trigonal PbCs$_2$F$_6$ (space group P$\bar{3}$1m) / HSEsol / calculated band gap: 5.99 eV
rhombohedral silver chromium diselenide (AgCrSe$_2$) (space group R3m) / G0W0@HSE06 / smallest same-spin direct gap from G0W0 on top of HSE06: 2.16 eV / CBM exchange splitting (G0W0, HSE06 starting point): 0.00 eV / HSE06+G0W0 band gap: 1.61 eV / exchange splitting of the valence band maximum from G0W0 on top of HSE06: 0.00 eV [lab value: band gap 0.5 eV (ordered layered phase, single crystal, optical conductivity from reflectivity)]
cubic SnPtCs (space group P$\bar{4}$3m) / hybrid DFT (HSE06) / calculated band gap: 0.14 eV
triclinic BaSi$_5$PN$_9$ (space group P1) / DFT (r2SCAN) / mean atomic volume: 11.7 A^3/atom
LiBaNbO4 (space group Cc) / DFT-PBE / ΔH$_f$: -2.72 eV/atom
HgAu2S2 (space group C2/c) / r2SCAN+rVV10 / mean atomic volume: 24.0 A^3/atom
tetragonal FeCa$_2$LiN$_2$ (space group I$\bar{4}$2m) / DFT (r2SCAN) / maximum spin polarization of the current over all directions: 0.0 % / max. AM spin splitting: 0.00 eV / average AM spin splitting: 0.000 eV / energy by which the lowest altermagnetic ordering is favored over its best non-AM competitor: -7.0 meV per magnetic atom
tetragonal rubidium hexachloroantimonate(V) (RbSbCl$_6$) (space group P4$_2$/mcm) / DFT-PBE / ΔH$_f$: -1.05 eV/atom
LaAgGa (space group Imm2) / DFT (r2SCAN) / ΔH$_f$: -0.56 eV/atom
monoclinic Mn$_3$Li$_2$F$_{12}$ (space group C2) / DFT-PBE / max. atomic moment: 3.78 μ_B / saturation magnetic polarisation J$_s$: 0.66 T / lowest energy among non-FM spin configurations, referenced to FM: 9 meV per magnetic atom
hexagonal CoZr$_2$Hf$_3$Sb$_3$ (space group P6$_3$/mcm) / r2SCAN+rVV10 / mean atomic volume: 20.1 A^3/atom
orthorhombic MgBa$_2$P$_2$ (space group Cmc2$_1$) / LAK / magnetic moment: 0.00 μB per atom
tetragonal CuLaO$_2$ (space group P4/nmm) / DFT (r2SCAN) / mean atomic volume: 14.0 A^3/atom [lab value: CuLaO2 (R-3m): volume 18.10 Å³/atom (diffraction)]
cubic Hf3N4 (space group I-43d) / hybrid DFT (HSE06) / calculated band gap: 1.95 eV [lab value: band gap 1.8 eV (at an unstated temperature, by x-ray absorption and emission)]
trigonal bismuth telluroiodide (BiTeI) (space group P3m1) / r2SCAN+D4 / magnetic moment: 0.00 μB per atom
tetragonal Nb$_2$La$_2$As$_2$O$_3$ (space group I4/mmm) / DFT (r2SCAN) / density: 6.68 g cm⁻³ / atomisation energy per atom: 6.21 eV/atom / D(E$_F$): 0.347 per eV per atom